Calculated properties

| compound | symmetry | functional | calculated smallest direct gap [eV] | measured |
|---|---|---|---|---|
| orthorhombic gallium ferrite | - | hybrid DFT (HSE06) | 3.85 | FeGaO3 (rhombohedral, R3c): band gap 2.26 eV (film, nanostructure, UV-vis absorption) |
| TaOI2Br | Cm | hybrid DFT (HSE06) | 2.00 | - |
| Ba3Cu2O5 (barium copper oxide) | P4/mmm | DFT (r2SCAN) | 0.43 | - |
| LiB2CN | Pnma | hybrid DFT (HSE06) | 2.83 | - |